First-principles data

According to DFT (PBEsol), Hf₂Ga in I4/mcm has a phonon-limited resistivity at 300 K of 33.5 μΩ cm.
According to WC, Cu₃In₂ in P3̄m1 has a calculated band gap of 0.00 eV.
At the DFT (PBEsol) level, CrGeN₂ in P6₃/mmc shows a volume of 10.0 Å³/atom.
At the hybrid DFT (HSE06) level, MoSi2C3 in P3m1 shows a calculated band gap of 0.00 eV.
At the DFT (r2SCAN) level, YIn3Sc4Te4 in I4mm shows a density of states within about 0.4 eV of the Fermi level of 0.820 states/eV per atom and a highest zone-centre vibration of the computed cell of 252.9 cm⁻¹.
At the DFT (r2SCAN) level, TaTi5C3 in P31m shows an energy of formation of -0.74 eV/atom.
As measured, unstrained BP (F-43m) has a static permittivity of 11. At the DFT (PBEsol) level, zinc-blende BP in F-43m (+1% uniaxial strain along [110]) shows a static permittivity of 9.5.
According to TASK, Mn2GeSe4 in I-42m has a largest spin moment on one atom of 4.288 μB.